Simulation summary

LDA run on InTiZr₄ (P4/mmm, tetragonal) finished: lowest zone-centre optic mode frequency (negative when imaginary) = 53.53 cm⁻¹
HSE06+D3 run on SSeSi (P2/m, monoclinic) finished: atomic volume = 20.0 Å³/atom
HSE06+D3(BJ) run on Bi₂STe₂ (C2/m, monoclinic) finished: calculated bandgap = 0.46 eV [measured: Bi2STe2 (R-3m): band gap 0.22 eV (polycrystal, from the Seebeck coefficient against temperature)]
SevenNet-0 (machine-learned potential) run on Ga₄MgO₁₀Pb₃ (P1, triclinic) finished: VRH shear modulus G = 25.05 GPa, polycrystalline Young's modulus (Hill) = 64.98 GPa, Poisson's ratio (Voigt–Reuss–Hill average) = 0.297, longitudinal wave velocity of the polycrystalline aggregate = 3.645 km s⁻¹, S-wave velocity of the polycrystalline material = 1.958 km s⁻¹, θ_D^el = 262.1 K
OFR2 run on GaPt₇ (Fm3̄m, cubic) (remark: doubtful: it includes the strain energy of another functional's geometry) finished: E_form = -0.21 eV per atom
r²SCAN run on Pt4CuAl3 (P4/mmm), on the lattice of Ni4CuAl3 finished: average DOS within approximately ±0.2 eV of the Fermi level = 0.312 states/eV per atom
r²SCAN run on N₃TiW₂ (Cm, monoclinic) finished: cell parameter a = 7.484 Å, unit-cell edge length b = 2.857 Å, c = 5.683 Å, mass per unit volume = 12.78 g/cm3, mean nearest-neighbor separation = 2.149 Å, conventional unit cell angle β = 101.9 °
HSE06 run on c-Zr3N4 (I-43d), -0.5% biaxial strain in the (110) plane finished: calculated lowest direct bandgap = 1.536 eV, E_strained − E_unstrained = 0.698 meV atom⁻¹, direction-averaged in-plane stress σ_ip (positive for tension) = -2.118 GPa [measured: unstrained Zr3N4 (cubic (c-Zr3N4), I-43d): band gap 1.6 eV]
mBEEF run on HfSi₄Ti₂Zr (Pm, monoclinic) finished: atomic volume = 15.8 Å³/atom
MACE-MPA-0 (machine-learned potential) run on CdSe₃TeZn₃ (Cm, monoclinic), +3% uniaxial strain along [001], other dimensions held (remark: without LO-TO splitting) finished: highest-frequency Γ mode without LO–TO splitting = 177 cm⁻¹
HSE06 run on GeO₄Sn (Pmmm, orthorhombic), +4.5% uniaxial strain along [100], other dimensions held finished: calculated bandgap = 2.08 eV
PET-MAD-S 1.6 (machine-learned potential) run on Ba2CaSr3F6 (C2/m) finished: S-wave velocity of the polycrystalline material = 2.321 km s⁻¹, θ_D^el = 260.3 K
LDA run on Bi₂S₂Se (Immm, orthorhombic) finished: E_form = -0.36 eV per atom
PET-OMat-S (machine-learned potential) run on Hg₃Mg₅S₈ (P3m1, trigonal) finished: VRH shear modulus G = 17.88 GPa, polycrystalline Young's modulus (Hill) = 48.23 GPa, c11 = 78.27 GPa, c12 = 44.97 GPa, c13 = 37.68 GPa, c33 = 80.53 GPa
PBEsol run on Cs₂FO₃Sb (I4mm, tetragonal) finished: atomic volume = 18.2 Å³/atom
rVV10 run on Hf2SnPtTe8 (P3m1) finished: E_form = -0.48 eV per atom
LDA run on In₂NiPdTi₂Zn₂ (P4̄m2, tetragonal), on the lattice of Zr2PdNiZn2In2 finished: average DOS within approximately ±0.2 eV of the Fermi level = 0.568 states/eV per atom
vdW-DF-cx run on Au₄Lu (I4/mmm, tetragonal), on the lattice of LaAu4 finished: average DOS within approximately ±0.2 eV of the Fermi level = 0.408 states/eV per atom
LDA run on Ag₄AsCuGa (P4/mmm, tetragonal) finished: calculated bandgap = 0.00 eV
r²SCAN run on AuC₂SnW₄ (P6̄m2, hexagonal) finished: atomic volume = 14.4 Å³/atom
HISS run on Al₂N₆Sc₃Y (P2/m, monoclinic) finished: calculated lowest direct bandgap = 2.001 eV
LDA run on InAlN2 (P-4m2), at 3 GPa finished: calculated bandgap = 1.29 eV [measured: Al0.5In0.5N (alloy, wurtzite, P63mc): optical gap 2.56 eV (film, sputtered on sapphire, degenerate n-type 10^20-10^21 cm-3, Burstein-Moss shifted)]
r²SCAN run on CN₃Ta₂V₂ (Pmm2, orthorhombic) finished: λ = 0.444, electron mean free path at room temperature = 4.408 nm
r²SCAN run on AgCuAl2Te4 (I-4) finished: static relative permittivity = 9.9